Computed values

Q: What does DFT-PBE give for a freestanding sheet of Ti3SSe5?
A: The lattice constant a is 3.478 Å, the lattice constant b is 17.99 Å, the mean distance to the nearest neighbour is 2.523 Å, the height between the outermost atoms is 3.342 Å and the mean distance from Ti to its 6 nearest neighbours is 2.564 Å.

Task: estimate the DFT-r2SCAN result for orthorhombic ordered Ge1.5Si1.5N4 (Imm2).
Answer: lattice constant a 5.631 Å, lattice constant b 5.654 Å and lattice constant c 7.980 Å

Q: What does DFT-PBEsol give for HfZrTiN3 (Imm2)?
A: The lattice constant a is 3.135 Å, the lattice constant b is 4.441 Å, the lattice constant c is 9.396 Å, the density is 9.130 g/cm³, the mean distance to the nearest neighbour is 2.187 Å and the shortest distance between two atoms is 2.176 Å.

Q: What does DFT-PBEsol give for theta-CuAl2 (I4/mcm)?
A: The lattice constant a is 6.023 Å, the lattice constant c is 4.790 Å, the density is 4.492 g/cm³, the mean distance to the nearest neighbour is 2.508 Å and the shortest distance between two atoms is 2.395 Å.
Experimentally, it has a = 6.067, c = 4.877 Å (theta, tetragonal, diffraction) and a density of 4.42 g/cm³ (khatyrkite, calculated from X-ray cell, natural crystal with minor Zn).

Q: What does DFT-PBEsol give for the point defect Pb_Sc in a sheet of GeSc2Te4 (on 1 of 8 sublattice sites)?
A: The lattice constant a is 4.136 Å, the height between the outermost atoms is 10.39 Å, the mean distance from the doped site to its 6 nearest neighbours is 3.157 Å and the change in area per atom is 1.327 %.

Task: estimate the DFT-r2SCAN result for Cu substituting for Ni in B20 NiSi (P213) (12.5% Cu).
Answer: lattice constant a 4.495 Å, mean distance from the doped site to its 7 nearest neighbours 2.465 Å and change in volume per atom 1.964 %

Q: What does DFT-PBE give for rhombohedral NiS (R-3m)?
A: The lattice constant a is 3.352 Å and the lattice constant c is 8.224 Å.

Q: What does DFT (LDA) give for the point defect Ni_Ag (next to 12 Ag) in cubic Ag7Li (Fm-3m) (on 1 of 28 sublattice sites)?
A: The lattice constant a is 7.925 Å, the mean distance from the doped site to its 12 nearest neighbours is 2.755 Å and the change in volume per atom is -1.426 %.

Task: estimate the DFT-PBE result for Cd substituting for Ga in CuAu-ordered InGaSb2 (P-4m2) (1 in 8).
Answer: lattice constant a 4.561 Å, lattice constant c 6.447 Å, mean distance from the doped site to its 4 nearest neighbours 2.833 Å and change in volume per atom 0.824 %

Q: What does DFT-PBE give for rhombohedral ordered SnS0.5Se0.5 (R-3m)?
A: The lattice constant a is 4.205 Å, the lattice constant c is 20.56 Å, the density is 5.513 g/cm³, the mean distance to the nearest neighbour is 2.952 Å and the shortest distance between two atoms is 2.932 Å.

Task: estimate the DFT-PBEsol result for the point defect Cd_Ga (3-fold site) in monoclinic Ga2CS (Cm) ((10-10) biaxial strain ε∥ = +3.6% (ordered-cell indexing), 1 of 16 sublattice sites).
Answer: lattice constant a 5.994 Å, lattice constant b 3.625 Å, lattice constant c 6.355 Å, mean distance from the doped site to its 3 nearest neighbours 2.250 Å and change in volume per atom 0.421 %

Q: What does DFT-PBE give for cubic RuNbBa2O6 (Fm-3m)?
A: The lattice constant a is 8.145 Å.

Q: What does DFT-PBE give for tetragonal Ag2BaSe2 (I4/mmm)?
A: The lattice constant a is 4.244 Å and the lattice constant c is 14.16 Å.

Q: What does DFT (LDA) give for the point defect Cu_Mg in wurtzite-derived MgGeN2 (on 1 of 8 sublattice sites)?
A: The lattice constant a is 5.426 Å, the lattice constant b is 6.567 Å, the lattice constant c is 5.128 Å, the mean distance from the doped site to its 4 nearest neighbours is 2.026 Å and the change in volume per atom is -0.738 %.

Q: What does DFT-PBE give for the point defect Li_Na (site 1 of 4) in monoclinic Na6Cl5Br (P2/m) (on 1 of 12 sublattice sites)?
A: The lattice constant a is 5.726 Å, the lattice constant b is 5.723 Å, the lattice constant c is 9.028 Å, the mean distance from the doped site to its 6 nearest neighbours is 2.758 Å and the change in volume per atom is -1.932 %.

Task: estimate the DFT-PBEsol result for Ag substituting for Co in hcp Co (P63/mmc) (under -1.2% of biaxial strain in the (0001) plane, 6.25% Ag).
Answer: lattice constant a 2.425 Å, lattice constant c 4.073 Å, mean distance from the doped site to its 12 nearest neighbours 2.508 Å and change in volume per atom 2.157 %

Task: estimate the DFT-PBE result for CoTiO3 (R-3).
Answer: lattice constant a 5.062 Å, lattice constant c 14.00 Å, density 4.965 g/cm³, mean distance to the nearest neighbour 1.917 Å and mean distance from Ti to its 6 nearest neighbours 1.998 Å
Experiment gives it a = 5.066, c = 13.918 Å (ilmenite type, 298 K, X-ray diffraction) and a density of 4.986 g/cm³ (ilmenite type, 298 K, X-ray diffraction).

Task: estimate the DFT-PBE result for the point defect Ga_Sn (4-fold site) in trigonal SnSi2CGe2 (P3m1) (with 16.7% gallium).
Answer: lattice constant a 3.772 Å, lattice constant c 19.15 Å, mean distance from the doped site to its nearest neighbour 1.982 Å and change in volume per atom -2.120 %

Task: estimate the DFT-PBEsol result for the point defect N_C in tetragonal HfC (I4/mmm) (6.25% N doping, +1% biaxial strain in the (001) plane).
Answer: lattice constant a 3.289 Å, lattice constant c 4.579 Å, mean distance from the doped site to its 6 nearest neighbours 2.318 Å and change in volume per atom -0.169 %

Q: What does DFT-PBE give for rhombohedral CdSnSeTe (R3m)?
A: The lattice constant a is 4.323 Å and the lattice constant c is 20.90 Å.

Task: estimate the DFT-PBEsol result for trigonal ordered Cd0.5Zn0.5O (P3m1) (-0.75% biaxial strain in the (0001) plane, indexed on the ordered cell).
Answer: lattice constant a 3.354 Å and lattice constant c 5.677 Å

Q: What does DFT-PBE give for Sb substituting for Sn (site 2 of 2) in Sn3GeO8 (Immm) (1 in 6)?
A: The lattice constant a is 6.363 Å, the lattice constant b is 6.731 Å, the lattice constant c is 6.772 Å, the mean distance from the doped site to its 6 nearest neighbours is 2.057 Å and the change in volume per atom is 1.546 %.

Q: What does DFT-PBE give for Al substituting for Si (site 1 of 3) in 6H-SiC (P63mc) (1 in 24)?
A: The lattice constant a is 3.099 Å, the lattice constant c is 15.25 Å, the mean distance from the doped site to its 4 nearest neighbours is 1.986 Å and the change in volume per atom is 0.684 %.

Task: estimate the DFT-PBE result for the point defect Ag_Sr in tetragonal SnTiSr2O6 (I4/m) (on 1 of 8 sublattice sites).
Answer: lattice constant a 5.653 Å, lattice constant c 8.095 Å, mean distance from the doped site to its 12 nearest neighbours 2.888 Å and change in volume per atom -0.332 %